First-principles data

At the PET-OMAD-S+D3(BJ) (machine-learned potential) level, wurtzite gallium mononitride (+6.75% [11$\bar{2}$0]/[1$\bar{1}$00] shear strain) shows a direction-averaged lattice contribution to the thermal conductivity at room temperature of 205.1 W/(m K), a 300 K lattice thermal conductivity (LTC) transverse to the c axis of 206.8 W/(m K), a lattice thermal conductivity parallel to c (300 K) of 201.5 W/(m K) and an orientation-averaged phonon thermal conductivity at room temperature for isotopically pure material of 266.6 W/(m K). Experiment gives GaN (P63mc) a thermal conductivity of 2 W/(cm K) (single crystal, 1e+18 carriers per cm³, in the basal plane, 298 K, n-type, laser flash) and a thermal conductivity of 2 W/(cm K) (single crystal, 1e+18 carriers per cm³, along c, 298 K, n-type, laser flash). Experiment gives unstrained GaN (wurtzite, P63mc) a thermal conductivity of 2.3 W/(cm K), or 230 W/(m K).

At the DFT (PBEsol) level, GeSiC2 [R3m] (at 10 GPa) (remark: doubtful: two programs disagree under PBEsol) shows a direction-averaged lattice contribution to the thermal conductivity at room temperature of 221.5 W/(m K), a 300 K lattice thermal conductivity (LTC) transverse to the c axis of 256.1 W/(m K) and an orientation-averaged phonon thermal conductivity at room temperature for isotopically pure material of 293.4 W/(m K).

According to PET-MAD-S 1.6 (machine-learned potential), Ga$_3$AlPAs$_3$ [No. 38] has a direction-averaged lattice contribution to the thermal conductivity at room temperature of 34.45 W/(m K) and an orientation-averaged phonon thermal conductivity at room temperature for isotopically pure material of 35.15 W/(m K).

At the DFT (PBEsol) level, AlB$_7$P$_8$ [No. 156] shows a direction-averaged lattice contribution to the thermal conductivity at room temperature of 116.5 W/(m K), a 300 K lattice thermal conductivity (LTC) transverse to the c axis of 121.6 W/(m K), a lattice thermal conductivity parallel to c (300 K) of 106.1 W/(m K) and an orientation-averaged phonon thermal conductivity at room temperature for isotopically pure material of 119.1 W/(m K).

At the PET-OMAD-S (machine-learned potential) level, magnesium metasilicate (MgSiO$_3$) [No. 155] (under an applied pressure of 8 GPa) shows a direction-averaged lattice contribution to the thermal conductivity at room temperature of 21.38 W/(m K), a 300 K lattice thermal conductivity (LTC) transverse to the c axis of 18.54 W/(m K), a lattice thermal conductivity parallel to c (300 K) of 27.06 W/(m K) and an orientation-averaged phonon thermal conductivity at room temperature for isotopically pure material of 21.67 W/(m K). In the lab, MgSiO3 (enstatite, Pbca) at ambient pressure shows a thermal conductivity of 4.34 W/(m K) (293 K) and a thermal conductivity of 4.47 W/(m K) (293 K).

At the PET-MAD-S 1.6 (machine-learned potential) level, B$_2$AsSb [No. 160] (uniaxial strain ∥ [1$\bar{1}$00]: -3%) shows a direction-averaged lattice contribution to the thermal conductivity at room temperature of 274.7 W/(m K), a 300 K lattice thermal conductivity (LTC) transverse to the c axis of 327.1 W/(m K), a lattice thermal conductivity parallel to c (300 K) of 169.7 W/(m K) and an orientation-averaged phonon thermal conductivity at room temperature for isotopically pure material of 336.8 W/(m K).

At the DFT (PBEsol) level, CdHgSe$_2$ [No. 160] (remark: doubtful) shows a direction-averaged lattice contribution to the thermal conductivity at room temperature of 1.958 W/(m K), a lattice thermal conductivity parallel to c (300 K) of 1.789 W/(m K) and an orientation-averaged phonon thermal conductivity at room temperature for isotopically pure material of 1.973 W/(m K).

At the DFT (r2SCAN) level, GaAl$_5$P$_6$ [No. 115] (under an applied pressure of 2 GPa) shows a direction-averaged lattice contribution to the thermal conductivity at room temperature of 54.10 W/(m K), a 300 K lattice thermal conductivity (LTC) transverse to the c axis of 62.20 W/(m K), a lattice thermal conductivity parallel to c (300 K) of 37.89 W/(m K) and an orientation-averaged phonon thermal conductivity at room temperature for isotopically pure material of 54.81 W/(m K).

At the PET-MAD-S 1.6 (machine-learned potential) level, ZrGeO4 [I41/amd] (+0.5% biaxial strain in the (001) plane) shows a direction-averaged lattice contribution to the thermal conductivity at room temperature of 15.96 W/(m K), a 300 K lattice thermal conductivity (LTC) transverse to the c axis of 14.30 W/(m K), a lattice thermal conductivity parallel to c (300 K) of 19.27 W/(m K) and an orientation-averaged phonon thermal conductivity at room temperature for isotopically pure material of 16.28 W/(m K).

According to PET-MAD-S 1.6 (machine-learned potential), chalcostibite CuSbS2 [Pnma] has a direction-averaged lattice contribution to the thermal conductivity at room temperature of 2.714 W/(m K) and an orientation-averaged phonon thermal conductivity at room temperature for isotopically pure material of 2.721 W/(m K). When it is measured, the thermal conductivity is 1.5 W/(m K) (300 K).

At the DFT (PBEsol) level, zinc blende beryllium telluride shows a direction-averaged lattice contribution to the thermal conductivity at room temperature of 84.16 W/(m K) and an orientation-averaged phonon thermal conductivity at room temperature for isotopically pure material of 170.6 W/(m K).

According to PET-MAD-S 1.6 (machine-learned potential), diamond cubic elemental tin (+3% equibiaxial strain in (001)) has a direction-averaged lattice contribution to the thermal conductivity at room temperature of 16.17 W/(m K), a 300 K lattice thermal conductivity (LTC) transverse to the c axis of 16.93 W/(m K), a lattice thermal conductivity parallel to c (300 K) of 14.66 W/(m K) and an orientation-averaged phonon thermal conductivity at room temperature for isotopically pure material of 17.02 W/(m K). Measurements on unstrained Sn (I41/amd) find a thermal conductivity of 0.743 W/(cm K) (in the basal plane, 298.2 K). Measurements on unstrained Sn (β (white tin), I41/amd) find a thermal conductivity of 0.527 W/(cm K) (single crystal, along c, 273.2 K). Measurements on unstrained Sn (β (white tin, tetragonal), I41/amd) find a thermal conductivity of 0.63 W/(cm K) (273 K).

According to DFT (r2SCAN), Mg$_2$ZnN$_2$ [No. 139] (under an applied pressure of 8 GPa) has a direction-averaged lattice contribution to the thermal conductivity at room temperature of 28.27 W/(m K), a 300 K lattice thermal conductivity (LTC) transverse to the c axis of 27.38 W/(m K), a lattice thermal conductivity parallel to c (300 K) of 30.04 W/(m K) and an orientation-averaged phonon thermal conductivity at room temperature for isotopically pure material of 30.69 W/(m K).

At the PET-OMat-S (machine-learned potential) level, anatase-type zirconium oxide (+1.2% equibiaxial strain in (110)) shows a direction-averaged lattice contribution to the thermal conductivity at room temperature of 12.52 W/(m K), a 300 K lattice thermal conductivity (LTC) transverse to the c axis of 14.83 W/(m K), a lattice thermal conductivity parallel to c (300 K) of 7.906 W/(m K) and an orientation-averaged phonon thermal conductivity at room temperature for isotopically pure material of 12.63 W/(m K). Experimentally, unstrained ZrO2 (phase not stated) has a thermal conductivity of 2 W/(m K) (typical value) and a thermal conductivity of 2.1 W/(m K) (ceramic, 298 K).

According to PET-MAD-S 1.6 (machine-learned potential), yttrium selenide fluoride (YSeF) [No. 194] has a direction-averaged lattice contribution to the thermal conductivity at room temperature of 4.499 W/(m K), a 300 K lattice thermal conductivity (LTC) transverse to the c axis of 4.277 W/(m K), a lattice thermal conductivity parallel to c (300 K) of 4.943 W/(m K) and an orientation-averaged phonon thermal conductivity at room temperature for isotopically pure material of 4.591 W/(m K).

According to PET-MAD-S 1.6 (machine-learned potential), MgZnO$_2$ [No. 160] (-2% equibiaxial strain in (0001)) has a direction-averaged lattice contribution to the thermal conductivity at room temperature of 45.76 W/(m K), a 300 K lattice thermal conductivity (LTC) transverse to the c axis of 51.41 W/(m K), a lattice thermal conductivity parallel to c (300 K) of 34.47 W/(m K) and an orientation-averaged phonon thermal conductivity at room temperature for isotopically pure material of 50.15 W/(m K).

According to PET-OMat-S (machine-learned potential), β-Ga2O3 [C2/m] has a direction-averaged lattice contribution to the thermal conductivity at room temperature of 13.92 W/(m K) and an orientation-averaged phonon thermal conductivity at room temperature for isotopically pure material of 14.05 W/(m K). As measured, Ga2O3 (C2/m) has a thermal conductivity of 0.2 W/(cm K), or 20 W/(m K) (β).

At the PET-MAD-S 1.6 (machine-learned potential) level, B$_3$N$_2$P [No. 119] (-0.75% equibiaxial strain in (110)) shows a direction-averaged lattice contribution to the thermal conductivity at room temperature of 171.7 W/(m K), a 300 K lattice thermal conductivity (LTC) transverse to the c axis of 198.5 W/(m K) and an orientation-averaged phonon thermal conductivity at room temperature for isotopically pure material of 189.0 W/(m K).

At the PET-OMat-S (machine-learned potential) level, Al2Se2Te [I41md] (at 8 GPa) shows a direction-averaged lattice contribution to the thermal conductivity at room temperature of 2.728 W/(m K), a 300 K lattice thermal conductivity (LTC) transverse to the c axis of 2.759 W/(m K), a lattice thermal conductivity parallel to c (300 K) of 2.667 W/(m K) and an orientation-averaged phonon thermal conductivity at room temperature for isotopically pure material of 2.778 W/(m K).

At the PET-MAD-S 1.6 (machine-learned potential) level, SiSSe [No. 24] shows a direction-averaged lattice contribution to the thermal conductivity at room temperature of 7.374 W/(m K) and an orientation-averaged phonon thermal conductivity at room temperature for isotopically pure material of 7.644 W/(m K).

According to DFT (r2SCAN), Mg$_5$ZnO$_6$ [No. 155] has a direction-averaged lattice contribution to the thermal conductivity at room temperature of 27.46 W/(m K), a 300 K lattice thermal conductivity (LTC) transverse to the c axis of 20.91 W/(m K), a lattice thermal conductivity parallel to c (300 K) of 40.57 W/(m K) and an orientation-averaged phonon thermal conductivity at room temperature for isotopically pure material of 28.38 W/(m K).

According to PET-MAD-S 1.6+D3(BJ) (machine-learned potential), cubic aluminium antimonide has a direction-averaged lattice contribution to the thermal conductivity at room temperature of 44.91 W/(m K) and an orientation-averaged phonon thermal conductivity at room temperature for isotopically pure material of 45.95 W/(m K). As measured, it has a thermal conductivity of 56 W/(m K) (300 K).

According to DFT (PBEsol), CuHg$_2$AlTe$_4$ [No. 82] (remark: doubtful) has a direction-averaged lattice contribution to the thermal conductivity at room temperature of 1.798 W/(m K), a lattice thermal conductivity parallel to c (300 K) of 1.739 W/(m K) and an orientation-averaged phonon thermal conductivity at room temperature for isotopically pure material of 1.803 W/(m K).

According to DFT (r2SCAN), GaAlAsSb [No. 156] (under an applied pressure of 8 GPa) has a direction-averaged lattice contribution to the thermal conductivity at room temperature of 28.41 W/(m K), a 300 K lattice thermal conductivity (LTC) transverse to the c axis of 31.37 W/(m K), a lattice thermal conductivity parallel to c (300 K) of 22.47 W/(m K) and an orientation-averaged phonon thermal conductivity at room temperature for isotopically pure material of 28.95 W/(m K).